DFT results

Within PBEsol, La2NiCuGe4 in Amm2 is found to have a unit-cell edge length a of 4.231 Å, a b-axis length of 4.284 Å, a c of 16.89 Å, a density ρ of 7.493 g/cc and a ⟨d_NN⟩ of 2.571 Å. MnAu2Sn in Fm-3m (-1.5% uniaxial strain along [111]) was studied in MACE-MPA-0 (machine-learned potential), where its volume per atom equals 18.8 A^3/atom. Ba3SrTa2O9 in P63/m was studied in HSE06, where its volume per atom equals 16.6 A^3/atom. When it is measured, the volume is 16.35 Å³/atom (diffraction). Ga8Se5S3 in P3m1 was studied in evGW0@PBEsol, where its calculated E_g (direct) equals 2.236 eV. Mn2CoAl3 in P4/mmm (+1.5% biaxial strain parallel to (001)) was studied in rSCAN, where its calculated band gap equals 0.00 eV. Within r²SCAN+D3(BJ), Bi4Se7S in Cm (under uniaxial strain of -2.4% in the [010] direction, other dimensions fixed) is found to have an orientationally averaged effective hole mass (harmonic average) of 0.259 m₀, an E(ε) − E(0) of 3.886 meV atom⁻¹ and a tension-positive uniaxial stress of -1.867 GPa. Within PET-OMat-S (machine-learned potential), La2RhNiB2N2 in P-4m2 is found to have a single-crystal elastic constant C44 of 72.44 GPa, a polycrystalline Poisson's ratio ν (Hill average) of 0.311, a polycrystalline longitudinal elastic wave velocity v_l of 5.715 km s⁻¹, a shear sound speed (polycrystalline) of 2.994 km s⁻¹ and an elastic Debye temperature θ_D of 417.7 K. C14H20CuF12N2O2 in P2/c (at 1.5 GPa) was studied in PBEsol+SOC, where its largest local spin magnetic moment μ_spin equals 0.527 μ_B and its largest single-atom μ_orb (magnitude) equals 0.020 μ_B.